Within PET-OMat-S (machine-learned potential), CaCdPH (P63mc) ((0001) plane strained biaxially by +1%) is found to have an E(ε) − E(0) of 1.223 meV per atom and a half-trace of the in-plane stress tensor (compression negative) of 1.002 GPa.

Within r2SCAN, sillenite Bi12ZrO20 is found to have an enthalpy of formation of -1.5 eV atom⁻¹.

Within HSE06+D3(BJ), C28F14O6 (P21/c) is found to have a calculated minimum vertical band gap of 1.677 eV.

FeMn2PtNi4 (Pmmm) was studied in optB86b-vdW (remark: not the ground state; doubtful: it includes the strain energy of another functional's geometry), where its enthalpy of formation equals -0.1 eV atom⁻¹.

Hf4VSSe9 (P3m1) (on the lattice of Hf4ZrSSe9) was studied in r2SCAN+D3(BJ), where its average nearest-neighbor distance equals 2.632 Å and its average nearest-neighbor distance at the 6-coordinate V site equals 2.520 Å.

Within r2SCAN, SrCa3Cu4 (P3m1) is found to have a density of states within about 0.2 eV of the Fermi energy of 0.519 states/eV per atom.

Within r2SCAN, Cu3BiTe4 (I-42m) is found to have an enthalpy of formation of -0.1 eV atom⁻¹.

Within rev-vdW-DF2, NiGa2S4 (C2/m) is found to have a cell volume per atom of 19 Å^3/atom.

Within Stillinger-Weber (force field), Zn2Cd2S2SeTe (Aem2) is found to have a G_Hill of 33.28 GPa, a VRH Young's modulus of 85.69 GPa, a highest zone-center phonon frequency of the computed cell of 421.2 cm⁻¹, a relative energy E_rel (reference: C2 ordering) of 5.285 meV per atom, a Poisson's ratio (Hill) of 0.287 and a vL (polycrystal) of 4.636 km s⁻¹.

Ta2VFe3 (R-3m) (120-degree spin ordering) was studied in PBEsol (remark: doubtful), where its density of states within about 0.2 eV of the Fermi energy equals 1.452 states/eV per atom and its energy difference E − E(ferromagnetic start) equals 8.912 meV per Fe atom.

Within M08-SO, C16H11N3 (P-1) is found to have a calculated minimum vertical band gap of 4.889 eV.

Within PBEsol+DMFT, Ru3Rh4Co (Amm2) is found to have a maximum dynamically screened moment of a d shell in the paramagnetic state of 0.618 Bohr magnetons, a maximum equal-time d-shell moment of 1.671 Bohr magnetons and a quasi-particle mass in units of the bare band mass of 1.387.

copper germanium selenide (Cc) was studied in AM05 (remark: doubtful: it includes the strain energy of another functional's geometry), where its enthalpy of formation equals -0.1 eV atom⁻¹. In the lab, it shows a formation enthalpy of -173.9 kJ/mol (powder, 298 K, EMF with a solid Cu+ electrolyte).

Within OFR2, C4H20Cl6Ir2O6 (P-1) ((001) plane strained biaxially by +1.6%) is found to have a calculated minimum vertical band gap of 2.192 eV.

Within SevenNet-0 (machine-learned potential), Pb5Si8C (R3m) is found to have an enthalpy of formation of 0.4 eV atom⁻¹.

Ta2As2P (Cm) was studied in PET-OMat-S (machine-learned potential), where its lowest Γ-point phonon frequency excluding acoustic modes (imaginary reported as negative) equals 79.26 cm⁻¹.

La3Cu2Zn4 (C2/m) was studied in HSE12, where its cell volume per atom equals 22 Å^3/atom.

SrBa4Se4S (Immm) (in the unit cell of SrPb4Se4S) was studied in HSE06, where its average nearest-neighbor distance equals 3.027 Å and its average nearest-neighbor distance at the 6-coordinate Ba site equals 3.091 Å.

Within r2SCAN, MgY2Ni9 (R3m) is found to have a density of states within about 0.4 eV of the Fermi energy of 0.824 states/eV per atom, a DOS spin polarization near EF of -40.17 % and a largest local spin magnetic moment μ_spin of 0.412 Bohr magnetons.

Within PBEsol, Ni8As2P (C2/m) (remark: without LO-TO splitting) is found to have a top zone-centre optical mode of 401 cm⁻¹.

Y2Cu2Te (P-6m2) was studied in LDA, where its density of states within about 0.2 eV of the Fermi energy equals 0.619 states/eV per atom.

UPt4Cd (F-43m) was studied in PBEsol (remark: not the ground state), where its total magnetic moment per atom equals 0.2 μ_B/atom.

Within r2SCAN, Cd2Mg2SeTe3 (P3m1) is found to have a calculated E_gap of 1.7 eV.

Within PET-OMat-S (machine-learned potential), Rh2Sn3Pb (Fmm2) is found to have a bulk modulus B0 of 99 GPa.

In2BiSb (P21/m) ((100) plane strained biaxially by +0.75%) was studied in r2SCAN (remark: doubtful: it relaxed to a cell whose proportions differ from the given one's by over 8%), where its cell volume per atom equals 31 Å^3/atom.

Within r2SCAN, hexaindium heptasulfide (P21/m) ((010) plane strained biaxially by -0.75%) is found to have an E(ε) − E(0) of 0.782 meV per atom and a half-trace of the in-plane stress tensor (compression negative) of -0.633 GPa.

Within TPSS, rubidium lithium molybdate (P63) is found to have a cell volume per atom of 19 Å^3/atom.

Within rev-vdW-DF2, AgS2TaO7 (Cmcm) is found to have a median energy of optical transitions of 6.956 eV.

Within r2SCAN, Hf2VS4Te2 (P3m1) (remark: doubtful: it includes the strain energy of another functional's geometry) is found to have an enthalpy of formation of -1.3 eV atom⁻¹.

rutile-type silicon dioxide was studied in r2SCAN, where its mass density equals 4.266 g/cm3, its average nearest-neighbor distance equals 1.762 Å, its cell length a equals 4.183 Å, its unit cell dimension c equals 2.673 Å and its average nearest-neighbor distance at the 6-coordinate Si site equals 1.778 Å. In the lab, it shows a density of 4.29 g/cm³ (stishovite (rutile structure), 298 K) and a = 4.179, c = 2.665 Å (powder).

Within PBEsol, Gd3RuO7 (Cmcm) (biaxially strained by -2.25% in the (010) plane, cell otherwise fixed) is found to have an average nearest-neighbor distance of 2.058 Å, a shortest O–neighbor distance in the first coordination shell of 1.924 Å and a distance from O to its farthest first-shell neighbor of 2.273 Å.

KPb3 (R-3m) was studied in PET-OMAD-S (machine-learned potential), where its cell volume per atom equals 32 Å^3/atom.